Computed values

SrCoSb2S5 (#14) / DFT (r2SCAN) / volume: 24.4 Å^3/atom
6H-strontium manganite (#194) / r²SCAN+U / volume: 11.4 Å^3/atom
Be2AlPN4 (#121) / r²SCANh / volume: 8.3 Å^3/atom
Ga2GeSb (I-42d) / DFT (r2SCAN) / volume: 25.8 Å^3/atom
orthorhombic nickel germanide (#62) / DFT (r2SCAN) / volume: 13.3 Å^3/atom [measured: volume 13.40 Å³/atom (diffraction)]
Sn(NO3)2 (#198) / r²SCAN+rVV10 / volume: 13.0 Å^3/atom
TaPd2Se4 (#55) / r²SCAN+rVV10 / volume: 20.9 Å^3/atom
Sc3CoPd4SbTe3 (#160) / DFT (r2SCAN) / volume: 21.6 Å^3/atom